Calculated properties

With SCAN, we obtain for HfTeH2 (space group R3m) a calculated Eg of 0.5 eV. Calculations on NbNiTe (space group No. 156) (lattice fixed to that of NiSbTe) with r2SCAN+rVV10 yield a calculated Eg of 0.0 eV. Calculations on Ni2PdPt (space group No. 123) with optB88-vdW yield a calculated Eg of 0.0 eV. With HSE, we obtain for AgAl4 (space group No. 139) a calculated Eg of 0.0 eV. Calculations on BaMg2O8Sb2 (space group No. 148) with evGW@r2SCAN yield a calculated Eg of 5.4 eV. Calculations on BaCd5 (space group No. 191) with HSE yield a calculated Eg of 0.0 eV. With HSE, we obtain for Al4Nb (space group No. 166) a calculated Eg of 0.0 eV. Calculations on BeHg3Te4 (space group I-42m) with HSE yield a calculated Eg of 0.8 eV. Calculations on BiLi3Mg2O6 (space group No. 12) with HSE yield a calculated Eg of 3.9 eV. With HISS, we obtain for Li2S3SeTa2 (space group No. 156) (uniaxially strained by +1.5% along [1-100]) a calculated Eg of 1.2 eV. With AM05, we obtain for Al3MgZn2 (space group No. 10) a calculated Eg of 0.0 eV. Calculations on Au4AgSn3 (space group Pmm2) (-2% uniaxial strain along [001]) with PBEsol+D3(BJ) yield a calculated Eg of 0.0 eV. Calculations on CaMg2Sb2 (space group No. 164) with r2SCAN+rVV10 yield a calculated Eg of 1.2 eV. With HSE, we obtain for Al2CoCuNi (space group No. 156) a calculated Eg of 0.0 eV. With HSE12s, we obtain for Cu2In2PdPtZr2 (space group No. 115) a calculated Eg of 0.0 eV. Calculations on ordered Hf0.25Ti0.75C (space group No. 65) with HISS yield a calculated Eg of 0.0 eV. Calculations on Cs4Mg2Zn2As3P (space group Fmm2) with HSE12s yield a calculated Eg of 1.3 eV. Calculations on CsClF6 (space group R-3m) (+1% uniaxial strain along [11-20]) with r2SCAN+rVV10 yield a calculated Eg of 3.4 eV. With DD-r2SCANH, we obtain for CdK2O4Ti (space group No. 82) a calculated Eg of 6.1 eV. With CAM-B3LYP, we obtain for Mg2SCl2 (space group P-3m1) a calculated Eg of 8.1 eV. Calculations on HfMoS3Te (space group P3m1) (at 3 GPa) with LDA (VWN) yield a calculated Eg of 0.0 eV. Calculations on CaMgAu2 (space group P4/mmm) (+2.4% shear strain between [100] and [001]) with HSE yield a calculated Eg of 0.0 eV. With TM, we obtain for ScAlN2 (space group Pmc21) a calculated Eg of 2.2 eV. Calculations on α-OPb (uniaxially strained by -0.8% along [100]) with r2SCAN+SOC yield a calculated Eg of 1.5 eV. Measurements on unstrained OPb (tetragonal alpha-OPb (litharge), P4/nmm) find a band gap of 1.8 eV (single crystal, reflectivity).